Calculations on a slab cut parallel to the (0001) plane of LaCl3 (lanthanum chloride) (film thickness ~9 Å) with DFT-PBE yield an ionization potential of 7.21 eV. Measurements on GaSe (P-6m2) find an ionisation energy of 5.4 eV (ultraviolet photoemission in ultrahigh vacuum). Calculations on a 2D slab of 2H β-GaSe (N = 2 layers) with PBEsol+D3(BJ)+SOC yield an ionization potential of 5.48 eV.